DFT-HSE06 predicts that In₂Al₃As₃Sb₂ in #160 (remark: without LO-TO splitting) has a top optical phonon of 359 cm-1.
DFT-r2SCAN predicts that Sr₂CaSnTe₄ in #10 has a mean distance from Te to its 6 nearest neighbours of 3.281 Å.
DFT-HSE06 predicts that PbLaAuSeTe₂ in #63 has a theoretical band gap of 1.24 eV.
DFT-HSE06 predicts that Cu₂Ga₂Se₃S in #5 (at 2 gigapascals) has a theoretical smallest direct gap of 1.665 eV. In experiments on CuGaS0.5Se1.5 (alloy, I-42d) at ambient pressure, the optical gap is 1.67 eV (absorption).
LC-ωPBE predicts that α-Al₄SiC₄ (uniaxial [11-20] strain of +2.25%) has a theoretical band gap of 6.49 eV. Experiment gives unstrained Al4SiC4 (hexagonal wurtzite-type Al4SiC4, P63mc) a band gap of 2.5 eV (phase modulated spectroscopic ellipsometry).
DFT-HSE06 gives LiLaYC₃O₉F in #156 (remark: doubtful: it includes the strain energy of another functional's geometry) an energy of mixing from LiLa2C3O9F and LiY2C3O9F in the P-6m2 structure of 3.526 meV/atom.
MACE-MPA-0+D3(BJ) (machine-learned potential) predicts that cubic calcium metasilicate perovskite in #221 (uniaxial [001] strain of +1%) (remark: without LO-TO splitting) has a top optical phonon of 744 cm-1.
DFT-HSE06 gives PdFeOTe in #129 (at 4.5 gigapascals) a density of states within about 0.2 eV of the Fermi level of 0.315 states/eV per atom, a spin polarisation near the Fermi level of 2.30 % and a largest spin moment on one atom of 3.693 μB.
DFT-HSE06 predicts that Rb₂K₂Sr₃CaBi₄ in #42 has a theoretical smallest direct gap of 1.301 eV.
WC gives NaLiAu₂F₈ in #12 (biaxial ε∥ = +3.6%, (001) plane) a volume of 14.4 Å³/atom.
DFT-r2SCAN predicts that Mo₄SiC₂P in #187 has an energy of formation of -0.17 eV/atom.
DFT-HSE06 predicts that NiAl₇ in #225 (remark: doubtful: the k-mesh, or the interpolation on it, may be too coarse) has a density of states within about 0.2 eV of the Fermi level of 0.292 states/eV per atom.